Computed values

At the DFT (r2SCAN) level, B2 MnZn [Pm-3m, No. 221] shows a bulk modulus B$_0$ of 94 GPa. At the r²SCAN+U level, Rb2CrF5 [P4/mmm] shows a largest atomic magnetic moment of 2.38 μ_B, a net magnetization of 0.00 T and a FM stabilisation energy against the most favourable competing order of -12 meV per magnetic atom. According to DFT-PBE, K2S2O6 [P-3m1] has an E$_{form}$ of -1.6 eV per atom. Experimentally, K2S2O6 (trigonal, P321) has a formation enthalpy of -413.6 kcal/mol. According to DFT (r2SCAN), Si-III has an atomic volume of 18 Å3/atom. In experiments on Si (Ia-3), the volume is 18.26 Å³/atom (diffraction). At the DFT (r2SCAN) level, Li$_2$CuMn$_3$O$_8$ [Cm, No. 8] (remark: the magnetic order is undecided) shows a largest atomic magnetic moment of 2.49 μ_B, a net magnetization of 0.69 T, a Fermi-level spin polarization magnitude of 100 % and a FM stabilisation energy against the most favourable competing order of 1 meV per magnetic atom. At the DFT-PBE level, EuReMnB$_6$ [Imm2, No. 44] shows a ρ of 8.69 g/cc, an E$_{hull}$ (compound itself excluded from the hull) of 18 meV atom⁻¹, a cohesive energy per atom of 6.13 eV per atom and a density of states at the Fermi level of 0.39 per eV per atom. According to DFT-PBE, TaB [Fm-3m, No. 225] has a magnetic moment of 0.0 μ_B/atom. According to DFT (r2SCAN), La2Hf2Ta2N5 [R-3m] has an E$_{form}$ of -1.3 eV per atom. At the DFT (r2SCAN) level, ThCo$_2$Ga$_2$ [I4/mmm, No. 139] shows an E$_{form}$ of -0.4 eV per atom. At the r²SCAN+rVV10 level, Mg2ZrBr6 [P3m1] shows a magnetic moment of 0.0 μ_B/atom. At the r²SCAN+U level, CrRuO4 [P-421m] shows an atomic volume of 10 Å3/atom. At the r²SCAN+rVV10 level, U$_3$BN [Cmcm, No. 63] shows a largest atomic magnetic moment of 1.59 μ_B, a net magnetization of 0.00 T, a Fermi-level spin polarization magnitude of 0.0 % and a FM stabilisation energy against the most favourable competing order of -16 meV per magnetic atom. According to an optimally tuned hybrid, LiBePO$_4$ [Pna2$_1$, No. 33] has a calculated E$_{gap}$ of 10.7 eV. According to r²SCAN+rVV10, Li$_7$Y$_3$Ag$_2$P$_6$ [P31m, No. 157] has an E$_{hull}$ (compound itself excluded from the hull) of 19 meV atom⁻¹. According to HSEsol, Fr$_2$KSbCl$_6$ [Fm-3m, No. 225] has an E$_{form}$ of -1.7 eV per atom. According to r²SCAN+rVV10, scheelite-type PbWO4 [I41/a] has a magnetic moment of 0.0 μ_B/atom.